- ZrSnS2Se2 (P2/m), sheet, 2 layers: PBE+D3(BJ) calculated band gap 0.00 eV
- Ca4PSbO (No. 107): HSE06 calculated band gap 1.86 eV
- Cu2AlGaS4 (No. 82): rev-vdW-DF2 calculated band gap 0.94 eV
- K4AgAuSb2 (No. 12): HSE06 calculated band gap 1.40 eV
- AlPO4 (No. 4), (001) slab, 9.0 Å film: HSE06@PBE calculated band gap 5.58 eV; vs experiment: bulk AlPO4 (phase not stated): optical gap 8.1 eV
- MnB, (001) film, about 8 Å thick, with Co for the outermost Mn: r2SCAN calculated band gap 0.00 eV
- rhombohedral GeSe, (11-20) slab, 11.7 Å film: HSE06@PBE calculated band gap 1.03 eV; vs experiment: bulk GeSe (orthorhombic): band gap 1.2 eV (approximate value)
- α-GeTe (R3m), (11-20) surface, 6.2 Å film: BLYP calculated band gap 0.50 eV; vs experiment: bulk GeTe (R3m): optical gap 0.5 eV
- rock-salt PbSe, (110) slab, 8.8 Å film: HSE06 calculated band gap 1.72 eV; vs experiment: bulk PbSe (Fm-3m): band gap 0.27 eV (approximate)
- Sn2SiGe3 (No. 156), (11-20) slab, 8.4 Å film, hydrogen-capped: PBE+D3 calculated band gap 0.96 eV
- InAl3As2P2 (No. 5): PBE+D3(BJ) calculated band gap 1.56 eV
- RuRhO4 (No. 14), (001) slab, 5.1 Å film: PBE calculated band gap 0.00 eV
- Ca3SSe2 (P-6m2), (11-20) surface, 8.2 Å film: PBE calculated band gap 2.33 eV
- In4Se2TeS, sheet: PBE calculated band gap 1.41 eV
- CdCl2 (No. 166), sheet, 1 layer: HSE06@PBE calculated band gap 5.25 eV; vs experiment: bulk CdCl2 (R-3m): band gap 6.4 eV (single crystal, near-normal-incidence reflectance)
- K2Au2GeSe4 (No. 70), (001) slab, 11.8 Å film: HSE06@PBE calculated band gap 2.33 eV